compound	symmetry	case	experimental value	functional	result
Fe2P	P-62m	-	ordered moment 1.7 μB (single crystal, for Fe, 77 K, polarized neutron diffraction at liquid-nitrogen temperature)	HSE06	Fe spin moment 3.07 Bohr magnetons
tetradymite-type Sb2Te2Se	R-3m, No. 166	-	-	r²SCAN	formation energy -0.2 eV per atom
Mo2C	Pbcn	-	a = 4.731 Å (powder XRD, on the paper's own axes)	PBEsol	a 4.703 angstrom; lattice parameter b 6.010 angstrom; cell length c 5.181 angstrom
CaFe2O4-type strontium indium oxide	-	with r2SCAN cell and atomic positions	band gap 3.6 eV (tunnel structure)	G0W0@HSE06	theoretical E_g (direct) 4.32 eV